{"compound": "ZnTaO3F", "space_group": "No. 2", "system": "Al(Zn) center", "method": "hybrid DFT (HSE06)", "remark": "further charges may be stable", "donor level (+/0) above Ev [eV]": 5.26, "donor level (+/0) below Ec [eV]": 0.71}
{"compound": "DyCuAs2", "space_group": "No. 129", "expt.": "volume = 18.57 Å³/atom (295 K, diffraction)", "method": "DFT (r2SCAN)", "cell volume per atom [Å³ per atom]": 18.6}
{"compound": "YRhGa", "space_group": "Pnma", "system": "(100) surface, ending in Y over Ga", "method": "DFT (r2SCAN)", "out-of-plane displacement of outer yttrium atoms (positive away from the slab centre) [Å]": -0.17}
{"compound": "Zn3TeS2", "space_group": "No. 9", "system": "V(Zn) center, site 4a at 0.04 0.24 0.5", "method": "r2SCAN with HSE06 band edges", "double acceptor level (−/2−) above Ev [eV]": 1.06, "double acceptor level (−/2−) below Ec [eV]": 1.52}
{"compound": "SrAgP", "space_group": "No. 194", "method": "DFT (r2SCAN)", "formation energy per atom [eV per atom]": -0.89}
{"compound": "hexagonal La2O3", "space_group": "P-3m1", "system": "F on O's site next to Si on La's site", "method": "DFT (r2SCAN)", "pair binding energy (> 0 is attractive) for F(O)^{+} + Si(La)^{+} ⇌ (F(O)–Si(La))^{2+} [eV]": 0.26, "pair binding energy (> 0 is attractive) for F(O)^{+} + Si(La)^{-} ⇌ (F(O)–Si(La))^{0} [eV]": 0.43}
{"compound": "In4Se3S", "space_group": "No. 186", "system": "neutral V(In) center, site 2b at 1/3 2/3 0.33, In-rich", "method": "r2SCAN+rVV10", "formation energy E_f [eV]": 2.71}
{"compound": "YBiO4", "space_group": "No. 13", "method": "r2SCAN with HSE06 band edges", "p-type limit of EF − EV [eV]": 1.23, "depth of the n-type pinning level below EC [eV]": -0.18}